First-principles data

Experimentally, CsH (Fm-3m) has a band gap of 4.4 eV (at zero pressure).
Q: What does GW (G₀W₀@PBE) give for rock-salt caesium hydride?
A: The calculated smallest direct gap is 4.159 eV.

In experiments on Cs2AgBiBr6 (Fm-3m), the smallest direct gap is 2.5 eV (film, optical absorption).
Q: What does PBE give for Cs2AgBiBr6 (Fm-3m) (at 3 GPa)?
A: The calculated smallest direct gap is 2.327 eV.

Experiment gives unstrained In0.5Ga0.5P (alloy, F-43m) a band gap of 1.9 eV (298 K, direct, random alloy (disordered Ga/In)).
Task: estimate the PBEsol result for CuAu-type In0.5Ga0.5P (biaxially strained by -1% in the (001) plane).
Answer: calculated smallest direct gap 0.930 eV

Task: estimate the GW (G₀W₀@PBE) result for FeVSb (F-43m) (under 2 GPa pressure).
Answer: calculated smallest direct gap 0.986 eV

When ZnO (P63mc) is measured, the band gap is 3.44 eV (0 K).
Q: What does PBEsol give for rock-salt zinc(II) oxide (Fm-3m)?
A: The calculated smallest direct gap is 2.320 eV.

As measured, ZnSe (P63mc) has a band gap of 2.8 eV (wurtzite, 0 K, direct).
Q: What does HSE06@PBE give for wurtzite ZnSe (P63mc)?
A: The calculated smallest direct gap is 2.428 eV.

Task: estimate the HSE06@PBE result for rhombohedral germanium monotelluride ((0001) biaxial strain, ε_∥ = +1.6%, ε_⊥ = 0).
Answer: calculated smallest direct gap 1.094 eV

Experimentally, Mg0.5Zn0.5O (alloy, P63mc) has a band gap of 4.5 eV (film).
Q: What does LDA give for ordered Mg0.5Zn0.5O (P3m1) (biaxially strained by -1.5% in the (0001) plane)?
A: The calculated smallest direct gap is 1.651 eV.

Measurements on ZnAgPS4 (Pna21) find a band gap of 2.76 eV (powder, optical gap).
Task: estimate the HSE06@PBE result for ZnAgPS4 (I-4).
Answer: calculated smallest direct gap 3.622 eV

Experimentally, unstrained GaN (2H, P63mc) has a band gap of 3.39 eV (300 K).
Q: What does GW (G₀W₀@PBEsol) give for gallium(III) nitride (GaN) (biaxially strained by -3% in the (0001) plane)?
A: The calculated smallest direct gap is 3.259 eV.

Task: estimate the PBE0@PBE result for CaSnN2 (R-3m).
Answer: calculated smallest direct gap 2.684 eV

In the lab, unstrained InP (zincblende, F-43m) shows a band gap of 1.34 eV (300 K).
Q: What does GW (G₀W₀@PBE) give for indium(III) phosphide (InP) ((110) biaxial strain, ε_∥ = +2%, ε_⊥ = 0)?
A: The calculated smallest direct gap is 0.940 eV.